Computed values

According to DFT-r2SCAN, MoAlB4 [P6/mmm] has an enthalpy of formation of -0.17 eV atom⁻¹.
According to r2SCAN+rVV10, a (211) slab of (BF3)(CF4)2(ClO2F) [P1] has a surface energy σ of 0.09 J/m^2.
According to r2SCAN+rVV10, HgCdP4 [Pc] has a magnetic moment per atom of 0.00 μB/atom.
According to DFT-HSE06, GeSiAs [R-3m] has a calculated band gap Eg of 0.43 eV.
At the r2SCAN+rVV10 level, Sb2Se3 [P21/m] shows a modulus of elasticity in shear of 16 GPa and a modulus of elasticity in tension of 40 GPa.
At the r2SCAN+rVV10 level, α-Mg2SiO4 shows a magnetic moment per atom of 0.00 μB/atom.
According to Boltzmann equation in r2SCAN+U, MoBO3 [C2/c] has a coherence fraction κC/κL at room temperature (r2SCAN+U, BTE) of 0.82 % and an average phonon linewidth-to-frequency ratio at room temperature from the Boltzmann transport equation with r2SCAN+U of 0.60 %.
According to DFT-r2SCAN, a (102)-oriented CaPt2Al2 surface [I4/mmm] has a work function φ of 3.64 eV.
According to DFT-r2SCAN, NbGe2 [Fddd] has an enthalpy of formation of -0.29 eV atom⁻¹. As measured, NbGe2 (P6222) has a formation enthalpy of -20.8 kcal/mol, or -0.301 eV/atom (298 K).
According to a photodiode's simulation (drift-diffusion, with HSE06's gap and AMSET on r2SCAN's bands), Cs2CaH4 [I4/mmm] (wavelength: 248, thickness: 2000, diameter: 50, bias: 3, gap: HSE06, bands: semilocal) has a photodiode 3 dB bandwidth of 3.89 GHz, a QE at 248 nm of 100 %, a bandwidth-efficiency product of 3.89 GHz and a J_sat of 195.8 A/cm².
According to DFT-r2SCAN, TaWB2 [Pmc21] has a volumetric mass density of 14.89 g/cc, a decomposition energy ΔEd (compound minus competing phases) of 8 meV per atom, a cohesive energy of 7.71 eV atom⁻¹ and a density of states at the Fermi level of 0.36 per eV per atom.
According to HSE06, on the structure from r2SCAN, of the electrons alone, at long wavelengths, GdBiFe2O6 [Pmn21] has a birefringence Δn calculated with HSE06 of 0.022 and a refractive index from the HSE06 hybrid functional of 2.451.
At the DFT-r2SCAN level, Sr3La2O5 [I4/mmm] shows an enthalpy of formation of -2.99 eV atom⁻¹.
At the r2SCAN0 level, Ca2Zr3O8 [C2/m] shows a clamped-ion dielectric permittivity ε(∞) of 3.38, a frequency of the lowest-lying optic mode at the zone centre of 115 1/cm and a highest zone-centre vibrational frequency including the LO shift of 713 1/cm.
According to r2SCAN+rVV10, Y3BiTe2 [Immm] has a volumetric mass density of 6.80 g/cc, a decomposition energy ΔEd (compound minus competing phases) of 14 meV per atom, a cohesive energy of 4.84 eV atom⁻¹ and a density of states at the Fermi level of 0.48 per eV per atom.
According to r2SCANh, Na3AgAu2Se3 [P21/m] has a clamped-ion dielectric permittivity ε(∞) of 4.31, a frequency of the lowest-lying optic mode at the zone centre of 20 1/cm and a highest zone-centre vibrational frequency including the LO shift of 256 1/cm.
At the r2SCAN+rVV10 level, a (0001)-oriented KSiB3 surface [R-3m] shows a work function φ of 2.36 eV.
According to DFT-r2SCAN, a (112)-oriented Li2Ni19Si6O32 surface [C2/m] (remark: may be polar) has a surface energy σ of 1.49 J/m^2.
At the r2SCAN+U level, Zn4NiO5 [P1] shows a calculated Eg^dir of 0.84 eV.
At the DFT-HSE06 level, paraelectric LiNbO3 shows a calculated Eg^dir of 4.11 eV, a volumetric mass density of 4.67 g/cc and a decomposition energy ΔEd (compound minus competing phases) of 32 meV per atom. Experimentally, LiNbO3 (R3c) has a smallest direct gap of 4.12 eV (optical absorption). Experimentally, LiNbO3 (ilmenite, R3c) has a density of 4.628 g/cm³ (single crystal).
At the phonons at Γ and the response to a field (r2SCAN) level, Ca3Mg2Cu2As4 [P-3m1] shows a zero-frequency dielectric constant ε(0) given to AMSET of 17.4 and an effective polar optical phonon energy of 28 meV.
According to r2SCAN+rVV10, TlSbSe2 [Fd-3m] has a bulk modulus B of 48 GPa.
According to r2SCAN+rVV10, KBaHfWO6 [F-43m] has a Drude plasma frequency for E ∥ a of 3.53 eV, an ωp,b of 3.53 eV, a ħω_p,c of 3.53 eV and a maximum plasma frequency over all directions of 3.53 eV.
At the r2SCAN+rVV10 level, a (0001)-oriented ScInS2 surface [R-3m] (another cut) (remark: may be polar) shows a surface energy σ of 0.67 J/m^2.